Simulation summary

Task: estimate the r²SCAN result for trigonal Sn2AuNi2 (P3m1) (external pressure of 3 GPa).
Answer: electronic density of states near the Fermi level (within about 0.2 eV) 0.372 states/eV per atom

Experimentally, AlTi3 (P63/mmc) has a shear modulus of 59 GPa, a Young's modulus of 145 GPa (polycrystal, 298 K, stoichiometric binary) and a Poisson's ratio of 0.31 (polycrystal, 298 K).
Task: estimate the GGA-PBEsol result for orthorhombic AlTi3 (Pmmn).
Answer: electronic density of states near the Fermi level (within about 0.2 eV) 0.936 states/eV per atom, Hill-averaged shear modulus G_H 64.74 GPa, isotropic Young's modulus in the Voigt–Reuss–Hill (VRH) scheme 164.9 GPa, structural energy difference relative to the P63/mmc form 17.25 meV per atom, Hill-averaged Poisson ratio 0.274 and isotropic aggregate V_P 6.890 km s⁻¹

Q: What does r²SCAN give for RhNiAl2 (P4/mmm)?
A: The electronic density of states near the Fermi level (within about 0.2 eV) is 0.410 states/eV per atom, the mean magnitude of the group velocity on the Fermi surface is 4.866 10⁵ m/s, the direction-averaged ω_p is 5.414 eV, the intraband plasma frequency ω_p (E ∥ ab) is 5.558 eV, the c-axis Drude plasma frequency is 5.114 eV and the ⟨ρλ⟩ (orientational average) is 11.11 10⁻¹⁶ Ω m².

Task: estimate the GGA-PBEsol result for Ti2TaSb (P4/mmm) (on the lattice of Ti2TaBi).
Answer: electronic density of states near the Fermi level (within about 0.2 eV) 0.743 states/eV per atom and mean magnitude of the group velocity on the Fermi surface 3.294 10⁵ m/s

Q: What does vdW-DF-C09 give for rhombohedral Sc2Te2S (R-3m)?
A: The electronic density of states near the Fermi level (within about 0.2 eV) is 0.236 states/eV per atom.

Task: estimate the OFR2 result for Ti4RhCu (Cmmm).
Answer: electronic density of states near the Fermi level (within about 0.2 eV) 0.544 states/eV per atom

Q: What does DFT-LDA give for hexagonal AlLaGe (P-6m2)?
A: The electronic density of states near the Fermi level (within about 0.2 eV) is 0.160 states/eV per atom.

Q: What does r²SCAN give for rhombohedral Sc2GeC (R3m)?
A: The electronic density of states near the Fermi level (within about 0.2 eV) is 0.221 states/eV per atom and the mean magnitude of the group velocity on the Fermi surface is 7.273 10⁵ m/s.

Task: estimate the AM05 result for rhombohedral CuPdSr2 (R3m) ((11-20) plane strained biaxially by -3%, remaining dimensions unchanged).
Answer: electronic density of states near the Fermi level (within about 0.2 eV) 0.650 states/eV per atom and mean magnitude of the group velocity on the Fermi surface 4.654 10⁵ m/s

Q: What does MS0 give for D019 SnNi3 (under biaxial strain of +1.6% in the (10-10) plane)?
A: The electronic density of states near the Fermi level (within about 0.2 eV) is 0.699 states/eV per atom, the E(ε) − E(0) is 6.527 meV per atom and the mean in-plane stress σ_∥ (positive = tensile) is 5.184 GPa.

Task: estimate the LDA (VWN) result for hexagonal CuPt3 (P63/mmc).
Answer: electronic density of states near the Fermi level (within about 0.2 eV) 0.938 states/eV per atom

Q: What does SOGGA give for cubic Al7Co (Fm-3m) (lattice parameters set to CoPd7 values)?
A: The electronic density of states near the Fermi level (within about 0.2 eV) is 0.507 states/eV per atom and the maximum local spin moment is 0.000 μB.